Formula & Symmetry & Theory & Bulk elastic modulus [GPa] & experiment \\
\hline
Tl$_3$PmS$_3$ & P2$_1$/m & r2SCAN+rVV10 & 22 & - \\
PbO & P4/nmm & r2SCAN meta-GGA & 24 & bulk modulus 23.1 GPa (powder, high-pressure X-ray diffraction) \\
BaCdPF & P4/nmm & r2SCAN+rVV10 & 56 & - \\
Li$_2$BaTe$_2$ & I4/mmm & r2SCAN meta-GGA & 31 & - \\
GaSiO$_3$ & P$\bar{3}$1m & r2SCAN+rVV10 & 162 & - \\
Bi$_2$O$_3$ & P$\bar{3}$m1 & r2SCAN meta-GGA & 128 & Bi2O3 (alpha, monoclinic, P21/c): bulk modulus 85.4 GPa (powder, 300 K, high-pressure synchrotron XRD) \\
Fe7Si2 & P-3m1 & r2SCAN meta-GGA & 186 & - \\
Cu(AsF$_6$)F & Imma & r2SCAN+U & 19 & - \\
carlfriesite (CaTe$_3$O$_8$) & - & r2SCAN meta-GGA & 65 & - \\
Fe2Ir3 & I4/mmm & r2SCAN meta-GGA & 264 & - \\
Y$_2$O$_3$ & R$\bar{3}$c & r2SCAN meta-GGA & 148 & Y2O3 (Ia-3): bulk modulus 143 GPa \\
beta-MnO$_2$ & - & r2SCAN meta-GGA & 256 & bulk modulus 260 GPa (pyrolusite, isothermal) \\